Calculated properties

TM run on B1 strontia finished: volume = 17 Å³/atom; vs observed: volume = 17.01 Å³/atom (diffraction)
hybrid DFT (HSE06) run on BaTa2As2O11 (space group R-3m) finished: volume = 16 Å³/atom
DFT (PBEsol) run on Al3InP4 (space group P-4m2), at 0.5 GPa finished: volume = 21 Å³/atom
hybrid DFT (HSE06) run on SnHg2SiAs4 (space group I-4) finished: volume = 26 Å³/atom
r2SCAN+rVV10 run on NiSbTe (space group P3m1) finished: volume = 22 Å³/atom
DFT (r2SCAN) run on Ba2SrS3 (space group P-3m1) finished: volume = 31 Å³/atom
DFT (r2SCAN) run on Bi3Sb2Se (space group P-3m1) finished: volume = 31 Å³/atom
DFT (LDA) run on Sr2WO5 (space group C2/c) finished: volume = 14 Å³/atom
hybrid DFT (HSE06) run on Cd3Hg4Se2Te5 (space group R3m) finished: volume = 34 Å³/atom
HSE06+D3 run on aluminum trichloride (space group R-3), at 1.5 GPa finished: volume = 21 Å³/atom; vs observed: AlCl3 (C2/m) at ambient pressure: volume = 22.09 Å³/atom (diffraction)
DFT (r2SCAN) run on niobia (space group C2/m), ε_[001] = +3%, uniaxial finished: volume = 18 Å³/atom; vs observed: unstrained Nb2O5 (C2/m): volume = 14.64 Å³/atom (diffraction)
DFT (r2SCAN) run on PbLaSbO6 (space group P312), (11-20) in-plane biaxial strain of +1% finished: volume = 15 Å³/atom